Simulation summary

Task: estimate the r2SCAN0 result for NaHoF4 (space group P4/nbm).
Answer: formation energy -4.12 eV/atom
Experiment gives NaHoF4 (alloy, P-6) a formation enthalpy of -2308 kJ/mol (298 K, oxide melt solution calorimetry).

Task: estimate the r²SCAN result for orthorhombic SrFeCuAs2 (space group Cccm, no. 66).
Answer: formation energy -0.64 eV/atom

Q: What does r²SCAN give for tetragonal Ag2Au3 (space group P4/m, no. 83)?
A: The formation energy is -0.07 eV/atom.

Q: What does r²SCAN give for orthorhombic NaSb (space group Pnma, no. 62)?
A: The formation energy is -0.41 eV/atom.
Experiment gives NaSb (P21/c) a formation enthalpy of -66.2 kJ/mol (at 298 K).

Task: estimate the r2SCAN+U result for CuWO4 (space group P-1).
Answer: formation energy -1.69 eV/atom

Task: estimate the r2SCANh result for orthorhombic Ag2HgThTi4O12 (space group Immm, no. 71).
Answer: formation energy -2.67 eV/atom

Task: estimate the r²SCAN result for orthorhombic Mn2GeN3 (space group Cmc21, no. 36).
Answer: formation energy -0.37 eV/atom

Q: What does r²SCAN give for monoclinic Rb2CdZn2GeTe6 (space group C2/c, no. 15)?
A: The formation energy is -0.66 eV/atom.

Q: What does r2SCAN+rVV10 give for trigonal InBi3 (space group P-3m1, no. 164)?
A: The formation energy is 0.01 eV/atom.

Q: What does r²SCAN give for GaSiCN (space group P3m1)?
A: The formation energy is -0.51 eV/atom.

Q: What does r²SCAN give for tetragonal Si3Se5S (space group P42/m, no. 84)?
A: The formation energy is -0.54 eV/atom.

Task: estimate the r2SCAN+U result for YWO4 (space group Cmmm).
Answer: formation energy -2.91 eV/atom